In the lab, MoTe2 (P63/mmc) shows a thermal conductivity of 2.5 W/(m K) (single crystal, along c, 300 K, TDTR) and a thermal conductivity of 19 W/(m K) (single crystal, in the basal plane, 300 K, beam-offset TDTR). Within rVV10, MoTe2 (P63mc) is found to have a lowest optical phonon at the zone centre (negative if imaginary) of 10.61 cm⁻¹, a mean lattice thermal conductivity at 300 K of 12.69 W/(m K), a lattice thermal conductivity across the c axis at 300 K of 18.46 W/(m K) and a mean lattice thermal conductivity at 300 K with a single isotope of each element of 13.48 W/(m K).
Al3SbS4Se2 (Cm) was studied in DFT-PBEsol, where its lowest optical phonon at the zone centre (negative if imaginary) equals 34.46 cm⁻¹, its mean electronic relative permittivity equals 6.075 and its long-wavelength refractive index (mean over directions) equals 2.465.
orthorhombic Sr4TeSe3 (#47) was studied in MACE-MPA-0 (machine-learned potential), where its lowest optical phonon at the zone centre (negative if imaginary) equals 59.24 cm⁻¹.
Within DFT-PBEsol, La2Zn2AsSbO2 (P4mm) (+1.6% biaxial strain in the (001) plane) is found to have a lowest optical phonon at the zone centre (negative if imaginary) of 50.60 cm⁻¹.
Within DFT (LDA), GaAl4N2P3 (I-4m2) is found to have a lowest optical phonon at the zone centre (negative if imaginary) of 87.78 cm⁻¹.
Within DFT-r2SCAN, cubic CdPd3 (#221) is found to have a lowest optical phonon at the zone centre (negative if imaginary) of 128.3 cm⁻¹.
Within DFT (LDA), tetragonal zirconium germanate (ZrGeO4) (#88) is found to have a lowest optical phonon at the zone centre (negative if imaginary) of 170.1 cm⁻¹.
Within PET-MAD-S 1.6 (machine-learned potential), rhombohedral Ca2Sr6N4Se (#160) (ε_biax = +1.6% in the (0001) plane) is found to have a lowest optical phonon at the zone centre (negative if imaginary) of 54.57 cm⁻¹.
Within EAM (force field), orthorhombic W3Ta (#71) (ε_biax = -1% in the (001) plane) is found to have a lowest optical phonon at the zone centre (negative if imaginary) of 117.1 cm⁻¹.
tetragonal ZrHfGe2O8 (#119) (ε_biax = +0.8% in the (100) plane) was studied in DFT-r2SCAN, where its lowest optical phonon at the zone centre (negative if imaginary) equals 122.1 cm⁻¹, its mean lattice thermal conductivity at 300 K equals 10.46 W/(m K), its lattice thermal conductivity across the c axis at 300 K equals 10.08 W/(m K), its lattice thermal conductivity along the c axis at 300 K equals 11.22 W/(m K) and its mean lattice thermal conductivity at 300 K with a single isotope of each element equals 10.55 W/(m K).
L12 Pt3Zr (#221) (ε_biax = +0.75% in the (001) plane) was studied in DFT (LDA), where its lowest optical phonon at the zone centre (negative if imaginary) equals 117.1 cm⁻¹.
Within MACE-MPA-0 (machine-learned potential), tetragonal molybdenum monoboride (ε_biax = +0.8% in the (100) plane) is found to have a lowest optical phonon at the zone centre (negative if imaginary) of 139.2 cm⁻¹.
Experimentally, CaF2 (Fm-3m) has a thermal conductivity of 9.71 W/(m K) (298 K). Within DFT-PBEsol, cubic calcium fluoride (CaF2) (#225) is found to have a lowest optical phonon at the zone centre (negative if imaginary) of 248.9 cm⁻¹, a mean lattice thermal conductivity at 300 K of 8.782 W/(m K) and a mean lattice thermal conductivity at 300 K with a single isotope of each element of 8.821 W/(m K).
Within DFT-r2SCAN, tetragonal Al3P2N (#115) is found to have a lowest optical phonon at the zone centre (negative if imaginary) of 98.40 cm⁻¹, a mean lattice thermal conductivity at 300 K of 29.48 W/(m K), a lattice thermal conductivity across the c axis at 300 K of 33.67 W/(m K) and a mean lattice thermal conductivity at 300 K with a single isotope of each element of 29.49 W/(m K).
Within PET-OMAD-S (machine-learned potential), monoclinic Zn2SnTl2Te4 (#12) is found to have a lowest optical phonon at the zone centre (negative if imaginary) of 32.34 cm⁻¹.
Within DFT-PBEsol, zinc-blende BeS (F-43m) (+2% biaxial strain in the (110) plane) is found to have a lowest optical phonon at the zone centre (negative if imaginary) of 537.7 cm⁻¹, a mean lattice thermal conductivity at 300 K of 133.5 W/(m K) and a mean lattice thermal conductivity at 300 K with a single isotope of each element of 143.5 W/(m K).
orthorhombic BePb2SSe2 (#44) was studied in DFT-PBEsol, where its lowest optical phonon at the zone centre (negative if imaginary) equals -262.6 cm⁻¹.
Within DFT-PBEsol, VMn3Ge2C2 (P3m1) is found to have a lowest optical phonon at the zone centre (negative if imaginary) of 101.7 cm⁻¹.
hexagonal InPd5 (#187) was studied in DFT-PBEsol, where its lowest optical phonon at the zone centre (negative if imaginary) equals 45.28 cm⁻¹, its resistivity from phonons at 300 K (in the basal plane) equals 24.34 μΩ cm, its resistivity from phonons at 300 K (along c) equals 49.40 μΩ cm, its electron-phonon coupling constant λ equals 0.391 and its electrons' mean free path at 300 K equals 5.416 nm.
Within DFT-r2SCAN, rhombohedral TaHf3N3 (#160) is found to have a lowest optical phonon at the zone centre (negative if imaginary) of 62.38 cm⁻¹.
Within AM05, orthorhombic In3PSb2 (#44) is found to have a lowest optical phonon at the zone centre (negative if imaginary) of 38.16 cm⁻¹.
tetragonal GaAuMg4 (#97) (at the lattice parameters of Mg4CuGa) was studied in DFT-HSE06, where its lowest optical phonon at the zone centre (negative if imaginary) equals 95.00 cm⁻¹.
Within DFT-PBEsol, tetragonal CuCdO2 (#122) is found to have a lowest optical phonon at the zone centre (negative if imaginary) of 67.67 cm⁻¹.
monoclinic HgZnCd2Be2S6 (#8) ([100]–[010] shear strain: +0.75%) was studied in DFT-PBEsol, where its lowest optical phonon at the zone centre (negative if imaginary) equals 27.25 cm⁻¹.
trigonal Sn2TiSr2BaO9 (#156) was studied in MACE-MPA-0 (machine-learned potential), where its lowest optical phonon at the zone centre (negative if imaginary) equals -102.4 cm⁻¹.
Within PET-MAD-S 1.6 (machine-learned potential), orthorhombic TiZrSi2 (#31) is found to have a lowest optical phonon at the zone centre (negative if imaginary) of 153.2 cm⁻¹.
Within DFT-PBEsol, Fe2Pd2Al (R-3m) is found to have a lowest optical phonon at the zone centre (negative if imaginary) of 146.7 cm⁻¹.
tetragonal GaBF4 (#121) was studied in DFT-PBEsol, where its lowest optical phonon at the zone centre (negative if imaginary) equals 30.25 cm⁻¹.
Within DFT-r2SCAN, Sc2Mn2CoNi3 (Fmmm) is found to have a lowest optical phonon at the zone centre (negative if imaginary) of 83.37 cm⁻¹.
Within DFT-r2SCAN, ZnHfO3 (R3c) is found to have a lowest optical phonon at the zone centre (negative if imaginary) of 80.43 cm⁻¹, a mean electronic relative permittivity of 4.383, a long-wavelength refractive index (mean over directions) of 2.094 and a birefringence (extraordinary less ordinary index) of -0.031.
trigonal ZrHfS3Te (#156) (ε_biax = +1.5% in the (0001) plane) was studied in rVV10, where its lowest optical phonon at the zone centre (negative if imaginary) equals 24.81 cm⁻¹.
orthorhombic SnGe3Si6 (#44) (ε_biax = +3% in the (100) plane) was studied in GFN1-xTB (tight binding), where its lowest optical phonon at the zone centre (negative if imaginary) equals 46.31 cm⁻¹.